First-principles data

InS in Pnnm, (0 1 0) surface, 21.4 Å film by GGA-PBE → surface energy σ 0.8 J/m2
Pd in Fm-3m by GGA-PBE → average DOS within approximately ±0.2 eV of the Fermi level 2.128 states/eV per atom, average band velocity magnitude at EF 2.930 10⁵ m/s
TaTiGe2Si2 in C2 by GGA-PBEsol → volume per atom 15 Å³ per atom
BeFeNi2 in P4/mmm, (110) surface, 7.2 Å film by GGA-PBEsol → total magnetic moment per atom 0.8 μB per atom
K2LiP in Cmcm by LDA → ΔHf -0.4 eV/atom
LiH2N in Fddd by PBE+D3(BJ) → theoretical energy gap 3.4 eV
BaSrZrTiO6 in Pm by rev-vdW-DF2 → conduction-band effective mass 0.69 m0
alumotantite (TaAlO4) by GGA-PBEsol → volume per atom 10 Å³ per atom [measured: volume = 10.06 Å³/atom (diffraction)]
Ni2CoSi6 in Immm, (1 0 0) surface, 3.8 Å film by LDA → workfunction 4.7 eV
ordered In0.5Ga0.5As in P3m1, (11-20) surface, 10.3 Å film by HSE → theoretical energy gap 1.6 eV [measured: In0.5Ga0.5As (alloy, F-43m): band gap = 0.72 eV (polycrystal, 300 K, direct, n = 5e16 to 2.5e18 cm-3, photoconductivity)]
NiFe4 in Fmmm, (0 1 0) surface, 4.0 Å film by GGA-PBE → workfunction 4.7 eV
Sc2Se2Te in R3m, atomically thin sheet, 3 layers by HSE (remark: doubtful) → E_vac − E_VBM 5.8 eV